- NiB [Pnma]: r2SCAN abs(C_Q) for B 0.402 MHz, highest B NQR frequency 0.216 MHz
- K2EuGeSe5 [P2_1/c, no. 14]: r2SCAN+rVV10 volume per atom 28 Å³ per atom; vs expt.: volume 29.22 Å³/atom (167 K, diffraction)
- Ni4Rh4Cu [I4/mmm]: r2SCAN DOS(E_F) 1.00 per eV per atom
- Zr3IrC [Cmcm, no. 63]: r2SCAN mean imaginary part of the interband dielectric function from 800 to 2500 nm 40